DFT results

compound, symmetry, system, method, remark, c-axis lattice thermal conductivity at 300 K [W/(m K)], experiment
rhombohedral ordered CdS0.25Se0.25Te0.5, "R3m, rhombohedral", -, PBEsol, doubtful, 2.632, -
trigonal GeSi2, "P-3m1, trigonal", +3% (0001) biaxial strain, PBEsol, doubtful: two programs disagree under PBEsol, 45.07, -
AgInTe2, I-42d, -, r2SCAN, doubtful, 2.461, "thermal conductivity 2.05 W/(m K) (polycrystal, 295 K, laser flash)"
rhombohedral ordered Cd0.25Zn0.75O, "R3m, rhombohedral", -, PBEsol, doubtful, 5.626, -